DFT results

Crystal	Space group	Case	Theory	Remark	Result	expt.
NiCuAl₂ intermetallic	P4/mmm, #123	(110) facet, t_film = 6.2 Å	optB86b-vdW	-	workfunction 4.78 eV	-
LuNi₂B₂C	I4/mmm, #139	-	DFT (PBE)	-	average volume per atom 10.6 Å³/atom	-
VWS₂Se₂	-	nanosheet	DFT (PBE)	doubtful	N(E) within ~0.4 eV of EF 0.493 states/eV per atom	-
MoS₂ (molybdenum sulfide)	-	nanosheet	hybrid DFT (HSE06)	-	electron affinity χ 4.00 eV	-
ordered Si₀.₅Ge₀.₅C	P-4m2, #115	-	GFN1-xTB (tight binding)	-	computed Eg 2.22 eV	-
PtCoOSe	R3m	(11-20) surface, 7.9 Å film	SevenNet-l3i5 (machine-learned potential)	-	surface energy γ 0.17 J m⁻²	-
YNbO₄ (yttrium niobium oxide)	P2/c, #13	substitutional N impurity at the O site (N_O) (4-fold site), 1-in-16 replacement	HSE06@PBE	-	computed largest energy gap near the Fermi level 2.370 eV; computed E_LUMO − E_HOMO 2.253 eV; total spin moment per cell 1 μB; largest on-site spin moment 0.220 μB	undoped YNbO4 (C2/c): optical gap 4.4 eV (luminescence excitation spectrum)
IrWO₅ (iridium tungsten oxide)	Amm2, #38	neutral missing O atom (V_O) (next to 2 Ir and 1 W), 28-atom simulation cell	DFT (r2SCAN)	-	N(E) within ~0.4 eV of EF 0.298 states/eV per atom	-
CdZnTe2	P3m1	(11-20) surface, 9.0 Å film	PBE+D3(BJ)	-	computed minimum direct band gap 1.708 eV	-
HfTiO4	I-4m2	F substituting for O (next to 1 Hf and 2 Ti), 1 in 20	TPSS	doubtful	total spin moment per cell 0.110 μB; largest on-site spin moment 0.032 μB	-
In₃PAsSb (100) surface	Imm2, #44	t_film = 6.5 Å	DFT (r2SCAN)	-	electron affinity χ 4.44 eV	-
HfZr₃CN₃	Pmmm, #47	neutral antisite Hf on the Zr sublattice (Hf_Zr) (site 1 of 2), 32-atom supercell, elemental reference states	PET-MAD-S 1.6 (machine-learned potential)	-	ΔEf -0.01 eV	-
CdMg7S6Te2	P3m1	Au substituting for Mg (site 3 of 7), 4.76% Au	DFT (PBEsol)	-	cell parameter a 4.120 Å; unit-cell edge length c 27.24 Å; mean dopant–neighbour distance over the 4 closest atoms 2.640 Å; per-atom volume change ΔV/V0 -0.634 %	-
NaSbTe₂ (11-20) surface	P3m1, #156	t_film = 13.0 Å	HSE06@PBE	doubtful: the cells may differ in a second way, such as a distortion that only some of them made, so their differences needn't come from the stated change	computed minimum direct band gap 1.104 eV	bulk NaSbTe2 (alloy, Fm-3m): band gap 0.47 eV
KNi₂In₉ intermetallic	P6/mmm, #191	neutral missing Ni atom (V_Ni), 24-atom simulation cell	DFT-LDA	-	N(E) within ~0.4 eV of EF 0.358 states/eV per atom	-
PbCdSeTe	R3m, #160	neutral missing Pb atom (V_Pb), 28-atom simulation cell	SCAN	-	computed largest energy gap near the Fermi level 0.685 eV; computed E_LUMO − E_HOMO 0.000 eV	-
laitakarite (Bi₄Se₃)	R-3m, #166	neutral antisite Bi on the Se sublattice (Bi_Se) (6-fold site), 28-atom simulation cell	r2SCAN+D3(BJ)	-	computed E_LUMO − E_HOMO 0.000 eV	-
rock-salt LaTe	Fm-3m	Br substituting for Te, 1 in 16	DFT (PBEsol)	-	energy of substitution 0.37 eV	-
LiAgTa₂O₆ (lithium silver tantalum oxide)	R3, #146	substitutional Ti impurity at the Ta site (Ti_Ta) (site 1 of 2), 1-in-8 replacement	DFT (PBEsol)	-	computed largest energy gap near the Fermi level 2.149 eV; computed E_LUMO − E_HOMO 0.000 eV	-
PbSiGe₂	Pmm2, #25	-	DFT (PBE)	-	N(E) within ~0.4 eV of EF 0.103 states/eV per atom	-
MnFe₃ intermetallic	Cmmm, #65	-	TPSS	-	N(E) within ~0.4 eV of EF 1.028 states/eV per atom; spin polarization near the Fermi level 40.50 %; largest on-site spin moment 2.282 μB	-
Sn2S3Se	P3m1	As substituting for S (site 3 of 3), 1 in 12	r2SCANh	doubtful: the k-mesh, or the interpolation on it, may be too coarse	computed largest energy gap near the Fermi level 0.435 eV; computed E_LUMO − E_HOMO 0.435 eV; total spin moment per cell 1 μB; largest on-site spin moment 0.247 μB	-
In2SeS	P-3m1	-	PBE+D3(BJ)	-	formation energy per atom -0.54 eV/atom	-
BaPtSb (barium platinum antimonide)	P-6m2, #187	-	revPBE	doubtful	N(E) within ~0.4 eV of EF 0.536 states/eV per atom	-
Rb₂CdICl₃	Immm, #71	-	DFT (PBEsol)	-	formation energy per atom -1.51 eV/atom	-
GeBiSb₃Te₇	P3m1, #156	neutral missing Sb atom (V_Sb) (site 2 of 3), 36-atom simulation cell	B3LYP	doubtful	total spin moment per cell 0.500 μB; largest on-site spin moment 0.035 μB	-
tetragonal rutile SnO₂ (001) surface	-	t_film = 4.8 Å	DFT (PBEsol)	-	computed minimum direct band gap 0.835 eV	bulk SnO2 (rutile, P42/mnm): band gap 3.7 eV (0 K)
PtAs (platinum arsenide)	P6₃/mmc, #194	(11-20) facet, t_film = 3.9 Å	DFT (PBE)	doubtful: it includes the strain energy of another functional's geometry	surface energy γ 0.26 J m⁻²	-
ordered Zn₀.₇₅Cd₀.₂₅S₀.₂₅Se₀.₂₅Te₀.₅	Pmm2, #25	-	DFT (PBE)	-	average distance from Zn to its 4 nearest neighbors 2.573 Å	-
ordered Ge₀.₅Si₀.₅O₂	P-42₁m, #113	neutral antisite Si on the Ge sublattice (Si_Ge), 24-atom supercell, elemental reference states	MACE-MPA-0+D3(BJ) (machine-learned potential)	-	ΔEf -2.88 eV	-
SrTeO₃	P2₁/m, #11	-	DFT (PBEsol)	doubtful	volumetric mass density 5.408 g/cm³; unit-cell edge length c 6.858 Å	SrTeO3 (phase not stated): density 4.82 g/cm³
ordered Hf₀.₅Zr₀.₅S₂	P2/m, #10	nanosheet, 2-layer slab	DFT-LDA	-	electron affinity χ 5.62 eV	-